Simulation summary

At the GGA-PBE level, aragonite calcium carbonate shows a volume per atom of 11.7 A^3/atom. As measured, it has a volume of 11.35 Å³/atom (diffraction).
According to r²SCAN, the yttrium iron silicide YFeSi in P4/nmm has a ΔEf of -0.55 eV atom⁻¹.